Calculated properties

2H-S2W (P6_3/mmc); r2SCAN+rVV10; formation energy per atom -0.92 eV/atom [experiment: formation enthalpy -259.4 kJ/mol (thermochemical tables)]